Calculated properties

DFT (r2SCAN) predicts that Co2MnGe in Fm-3m has a zero point swelling of 0.51 % of volume, a volume at 300 K of 11.61 Å³/atom, a density at 300 K of 8.78 g/cm³, a static bulk modulus of 210 GPa, a bulk modulus at 0 K of 205 GPa and a bulk modulus at 300 K of 200 GPa.
As measured, Al (Fm-3m) has a volume of 16.60 Å³/atom (diffraction), a density of 2698 kg/m³, or 2.698 g/cm³ (293 K) and a bulk modulus of 76 GPa (polycrystal, average value). DFT (r2SCAN) gives Al a zero point swelling of 0.91 % of volume, a volume at 300 K of 16.21 Å³/atom, a density at 300 K of 2.76 g/cm³, a static bulk modulus of 92 GPa, a bulk modulus at 0 K of 89 GPa and a bulk modulus at 300 K of 86 GPa.